First-principles data

## (001)-oriented GaMnGe surface (space group I4/mmm), 11.5 Å film
DFT-r2SCAN results
net magnetic moment: 1.17 μB per atom

## CmPd3, (111) thin film, about 7 Å thick, with Pb for the outermost Cm
DFT-HSE06 results
net magnetic moment: 0.59 μB per atom

## AgDySb2 (space group P4/nmm)
DFT-PBEsol results
net magnetic moment: 1.17 μB per atom
lab value: saturation moment per atom 2.525 μB (in a saturating field, in the basal plane, 2 K, magnetisation)

## (110)-oriented IrCrVSi surface (space group F-43m), 8.2 Å film
vdW-DF-C09 results
net magnetic moment: 0.24 μB per atom

## CoPd8 (space group I4/mmm)
DFT-PBEsol results
net magnetic moment: 0.54 μB per atom

## RhMnSrGe2, (100) thin film, about 8 Å thick, with Fe for the outermost Mn
DFT-PBEsol results
net magnetic moment: 0.45 μB per atom

## AlCrSe3 (space group P21/m), 2D slab, 2 layers
HISS results
net magnetic moment: 0.60 μB per atom

## (10-10)-oriented FeMnAs surface (space group P-62m), 5.4 Å film
r²SCAN+rVV10 results
net magnetic moment: 2.05 μB per atom

## (001)-oriented Mn2Ge surface (space group I4/mmm), 12.3 Å film
DFT-r2SCAN results
net magnetic moment: 2.38 μB per atom

## (101)-oriented NiPt4Co surface (space group P4/mmm), 10.5 Å film
DFT-r2SCAN results
net magnetic moment: 0.76 μB per atom

## (110)-oriented CoRh4 surface (space group I4/m), 4.2 Å film
HISS results
net magnetic moment: 1.70 μB per atom

## NaPrO2 (space group I41/amd)
r²SCAN+SOC results
net magnetic moment: 0.50 μB per atom

## (110)-oriented Fe4MnHf5 surface (space group P4/mmm), 8.8 Å film
DFT-r2SCAN results
net magnetic moment: 0.57 μB per atom

## BiAgPd3Ni3 (space group Amm2)
DFT-r2SCAN results
net magnetic moment: 0.19 μB per atom

## Mn2ZnO6 (space group P-31m), (11-20) surface, 9.6 Å film
vdW-DF-cx results
net magnetic moment: 0.44 μB per atom

## NpSe (space group Fm-3m), (001) surface, 11.4 Å film
DFT-PBEsol results
net magnetic moment: 2.18 μB per atom

## (001)-oriented VSmO3 surface (space group Pnma), 5.4 Å film
DFT-PBEsol results
net magnetic moment: 1.40 μB per atom

## (100)-oriented VZnO3 surface (space group Pnma), 5.1 Å film
r²SCAN+D3(BJ) results
net magnetic moment: 0.20 μB per atom

## (110)-oriented FeNi3 surface (space group P4/mmm), 5.2 Å film
HSE12s results
net magnetic moment: 1.60 μB per atom

## DyTaO4 (space group P2/c)
DFT-r2SCAN results
remark: not the ground state
net magnetic moment: 0.83 μB per atom

## Fe4CoNi3B4 (space group Amm2)
DFT-PBEsol results
net magnetic moment: 0.67 μB per atom

## RuMnTa2 (space group P4/mmm)
LDA (VWN) results
net magnetic moment: 0.00 μB per atom

## (010)-oriented CuCo2Ru3 surface (space group Amm2), 6.6 Å film
DFT-r2SCAN results
remark: doubtful
net magnetic moment: 0.86 μB per atom

## Co2WNb3 (space group P4/mmm)
r²SCAN+rVV10 results
net magnetic moment: 0.55 μB per atom

## VSe2 (space group R3m), 2D slab, 1 layer
r²SCAN+rVV10 results
net magnetic moment: 0.33 μB per atom

## (110)-oriented IrCr5 surface (space group P4/mmm), 6.0 Å film
DFT-PBEsol results
remark: doubtful
net magnetic moment: 0.26 μB per atom

## SnVS4 (space group Pmn21), 2D slab, 2 layers
r²SCAN+D3(BJ) results
net magnetic moment: 0.17 μB per atom

## Fe5Co4 (space group I4/mmm), (110) surface, 11.9 Å film
DFT-r2SCAN results
net magnetic moment: 2.39 μB per atom

## GaPtCoMn, (110) thin film, about 8 Å thick
SOGGA results
net magnetic moment: 1.20 μB per atom

## Mo8V3Ti (space group P-4m2)
DFT-PBEsol results
net magnetic moment: 0.09 μB per atom

## (001)-oriented GdP surface (space group Fm-3m), 11.3 Å film
PBEsol+SOC results
net magnetic moment: 3.47 μB per atom

## (110)-oriented CoIrHfSc surface (space group F-43m), 9.0 Å film
DFT-r2SCAN results
net magnetic moment: 0.16 μB per atom